DFT results

At the DFT (r2SCAN) level, BaPtHg intermetallic in P4/nmm shows a formation energy of -0.64 eV per atom.

According to r²SCAN+rVV10, LaLuSe<sub>3</sub> (lanthanum lutetium selenide) in Cmcm has a formation energy of -2.25 eV per atom.

According to DFT (r2SCAN), Mg<sub>3</sub>Al<sub>2</sub>O<sub>6</sub> (magnesium aluminum oxide) in C2/m has a formation energy of -3.05 eV per atom.

According to DFT (PBE), CsCl-type GaIr has a formation energy of -0.36 eV per atom. Measurements on it find a formation enthalpy of -86.6 kJ/mol (298 K, direct synthesis calorimetry).